Simulation summary

formula  space group  case  functional  remark  result  lab value
NaCl-type yttrium antimonide  -  -  PBEsol  -  Poisson's ratio (Hill average) 0.264; longitudinal speed of sound in a polycrystal 4.338 km/s; transverse speed of sound in a polycrystal 2.457 km/s; elastic Debye temperature 266.0 K  -
Ti₂PbSrO₆  #121  at 12 GPa  PBEsol  -  change in volume -5.549 %  -
lead zirconate  #99  -2.25% (001) biaxial strain, out-of-plane dimension fixed  PET-MAD-S 1.6 (machine-learned potential)  -  energy relative to the unstrained cell 15.84 meV/atom; mean in-plane stress, positive in tension -8.127 GPa  -
hafnium germanate  #47  at 5 GPa  r2SCAN  doubtful  calculated band gap 2.06 eV  -
Ti4NiCu3Al4  Pm  -1.5% biaxial strain in the (001) plane  PBE  -  lattice constant a 4.900 Å; lattice constant b 7.946 Å; lattice constant c 5.003 Å; density 5.301 g/cm³; mean distance to the nearest neighbour 2.523 Å; shortest distance from Cu to its first shell of neighbours 2.371 Å  -
BaZrS2F2  P4mm  -  SevenNet-0 (machine-learned potential)  without LO-TO splitting  highest zone-center phonon frequency 397 cm-1  -
NiSrO₂  #63  ferromagnetic configuration  PBE  -  volume 14.5 Å³/atom  NiSrO2 (Cmcm): volume = 14.34 Å³/atom (diffraction)
ordered Sn₀.₂₅Si₀.₂₅Ge₀.₅  #166  +2.25% (0001) biaxial strain  MACE-MPA-0 (machine-learned potential)  -  energy relative to the unstrained cell 8.163 meV/atom; mean in-plane stress, positive in tension 2.242 GPa  -
wurtzite gallium nitride  -  -1.5% strain along the [0001] axis, no transverse cell relaxation  GW (G0W0@PBE)  -  calculated band gap 3.23 eV  unstrained GaN (wurtzite, P63mc): band gap = 3.4 eV (at Γ)
WO3  Pm-3m  +2.4% biaxial strain in the (001) plane  LDA  -  energy relative to the unstrained cell 32.42 meV/atom; mean in-plane stress, positive in tension 15.20 GPa  -
Zr₂SiN₄  #6  -  GLLB-SC  doubtful  mean electron effective mass 1.04 m_e  -
CoPt₂Fe  #123  -  PBEsol  -  formation energy -0.17 eV/atom  -
cubic Laves phase lanthanum dialuminide  #227  -  LDA  -  density of states within about 0.2 eV of the Fermi level 0.635 states/eV per atom  -
hcp magnesium  #194  at 4 GPa  MEAM (force field)  -  volume 21.2 Å³/atom  Mg (P63/mmc) at ambient pressure: volume = 23.24 Å³/atom (diffraction)
Al₂NP  #187  -  optB88-vdW  -  mean electron effective mass 0.15 m_e  -
rutile-type zirconia  #136  -  PET-OMat-S (machine-learned potential)  -  volume 13.1 Å³/atom  ZrO2 (P21/c): volume = 11.88 Å³/atom (diffraction)
sinoite (disilicon dinitride oxide)  -  -  PBEsol  -  volume 12.0 Å³/atom  volume = 11.70 Å³/atom (diffraction)
AlGa₄InP₆  #146  -  MACE-MPA-0 (machine-learned potential)  -  bulk modulus 81 GPa  -
1T-niobium disulfide  -  -  r2SCAN+rVV10  -  volume 19.5 Å³/atom  -
Ga₃PAs₂  #9  +2.25% (010) biaxial strain  r2SCAN  -  hole mass (harmonic mean over directions) 0.143 m_e; energy relative to the unstrained cell 11.17 meV/atom; mean in-plane stress, positive in tension 3.629 GPa  -
wurtzite GaSb  P63mc  -2% biaxial strain in the (10-10) plane  PBEsol  -  lowest optical phonon at the zone centre (negative if imaginary) 31.00 cm⁻¹  -
Li2TaAsO6  R3  -  vdW-DF  doubtful: it includes the strain energy of another functional's geometry  formation energy -2.10 eV/atom  -
cadmium hafnate  #8  -  SevenNet-0 (machine-learned potential)  -  volume 12.9 Å³/atom  -
CrNa₆As₄  #186  -  PBE  -  lattice constant a 9.320 Å; lattice constant c 7.255 Å  -
GePH₆F  -  atomically thin sheet  PBE+D3  doubtful  electron affinity 2.30 eV  -
In₄ZnMgO₈  #216  -  PBE0  -  calculated band gap 3.70 eV  -
Nb₃Zr₂C₂N₃  #107  -  PBE  -  formation energy -1.07 eV/atom  -
Pd3Ni4  R-3m  no spin  WC  doubtful: it includes the strain energy of another functional's geometry  energy relative to the ferromagnetic start 72.15 meV per Ni atom  -
aluminum antimonide  #63  -  PET-OMat-S (machine-learned potential)  -  volume 24.7 Å³/atom  AlSb (F-43m): volume = 28.86 Å³/atom (diffraction)
PbHfSr₂O₆  #25  -  PBEsol  -  volume 14.5 Å³/atom  -
MgY2NiAg  Cmmm  +4.5% biaxial strain in the (100) plane  PW91  -  density of states within about 0.2 eV of the Fermi level 0.827 states/eV per atom  -
Al2PAs  R3m  -  LDA  -  elastic constant C33 155.9 GPa; elastic constant C44 38.54 GPa; Poisson's ratio (Hill average) 0.268; Vickers hardness (empirical estimate) 6.603 GPa; longitudinal speed of sound in a polycrystal 6.672 km/s; transverse speed of sound in a polycrystal 3.755 km/s  -